Simulation summary

* MoNiCuAl in P4mm, +1% biaxial strain in the (100) plane: PET-OMat-S (machine-learned potential) volume 13.1 Å³/atom
* K2BaPtO4 in I-4m2, -2% biaxial strain in the (001) plane: DFT-r2SCAN volume 16.9 Å³/atom
* Cs₂SiF₆ in Fm3̄m: SevenNet-l3i5 (machine-learned potential) volume 20.7 Å³/atom; vs lab value: volume 19.52 Å³/atom (diffraction)
* CaIrO3 in P6322, +0.5% biaxial strain in the (0001) plane: CHGNet 0.3.0 (machine-learned potential) volume 14.1 Å³/atom; vs lab value: unstrained CaIrO3 (Cmcm): volume 11.34 Å³/atom (diffraction)
* AgAlO2 in Pna21: DFT-r2SCAN volume 12.7 Å³/atom; vs lab value: volume 12.73 Å³/atom (diffraction)
* Al₆Se₅S in P3m1, (0001) plane strained biaxially by +1.5%: rev-vdW-DF2 volume 25.0 Å³/atom
* KAgO₂ in Pmmm, (001) plane strained biaxially by -3%: DFT-PBEsol volume 14.9 Å³/atom
* HgZn₅Se₂Te₄ in P3m1: AM05 volume 27.4 Å³/atom
* TiNb₂Si₂ in P4/mbm, (001) plane strained biaxially by -0.75%: DFT-PBEsol volume 15.1 Å³/atom
* CdGaSbSe in R3m: PET-OMat-S (machine-learned potential) volume 30.0 Å³/atom
* La2Pt in R-3m: DFT-r2SCAN (remark: doubtful: it relaxed to a cell whose proportions differ from the given one's by over 8%) volume 33.7 Å³/atom
* Ti₃Zr₃VBi₂ in P6̄2m: PET-OMat-S (machine-learned potential) volume 21.1 Å³/atom
* MoFeIr₂ in P4/mmm: optB86b-vdW volume 13.6 Å³/atom
* SrPb3 in Pm-3m: DFT-r2SCAN volume 31.4 Å³/atom; vs lab value: SrPb3 (P4/mmm): volume 30.84 Å³/atom (diffraction)
* KAsTe₃ in Immm: DFT (LDA) volume 33.0 Å³/atom
* Mn₈Ge in I4/mmm, (001) plane strained biaxially by +0.8%: PET-OMat-S (machine-learned potential) volume 11.3 Å³/atom
* RhPd4Zn5 in P4/mmm, +1% uniaxial strain along [001]: MACE-MPA-0 (machine-learned potential) volume 14.3 Å³/atom
* MgGeP2 in I-42d, +3% biaxial strain in the (001) plane: PBEsol+D3 volume 21.7 Å³/atom
* AgLiCdSiS₄ in I4̄: BLYP volume 23.3 Å³/atom
* C3H12GaN in R3m, at 2 GPa: PET-MAD-S 1.6+D3(BJ) (machine-learned potential) volume 8.1 Å³/atom; vs lab value: C3H12GaN (R3m) at ambient pressure: volume 9.78 Å³/atom (150 K, diffraction)
* C₄H₅NO₄S in P1̄, (001) plane strained biaxially by +4.5%: r2SCAN+D3(BJ) volume 10.3 Å³/atom; vs lab value: unstrained C4H5NO4S (P-1): volume 10.29 Å³/atom (150 K, diffraction)
* Sr₄NbSb₃O₁₄ in Cm, (001) plane strained biaxially by +2%: SevenNet-l3i5 (machine-learned potential) volume 15.0 Å³/atom
* In6AlSb6As in R3m, at 2 GPa: DFT-r2SCAN volume 32.1 Å³/atom
* Cs₂CuAuC₄ in P4/mmm: DFT-PBEsol volume 28.0 Å³/atom
* MnS₂ in P4₂/mnm: DFT-HSE06 (remark: doubtful: this method may have relaxed the cell to another structure than the given one) volume 18.5 Å³/atom; vs lab value: MnS2 (Pa-3): volume 18.76 Å³/atom (diffraction)
* Zn₅MnPt₆ in Immm: DFT-r2SCAN (remark: not the ground state) volume 14.3 Å³/atom
* W3Co3Pt2 in Pmm2: DFT-PBEsol volume 13.8 Å³/atom
* Rb₂SeI₆ in Fm3̄m: DFT-PBEsol volume 39.5 Å³/atom
* MnAl₄ in I4/m: DFT (LDA) (remark: doubtful: it relaxed to a cell whose proportions differ from the given one's by over 8%) volume 13.5 Å³/atom
* NiSbSn in R3̄m, (0001) plane strained biaxially by -0.5%: PET-OMAD-S (machine-learned potential) volume 20.5 Å³/atom
* Ta₃Co₄Ge₄ in Immm: PET-OMat-S (machine-learned potential) volume 14.0 Å³/atom
* BaCaZnBi₂ in Cmc2₁: DFT-r2SCAN volume 33.4 Å³/atom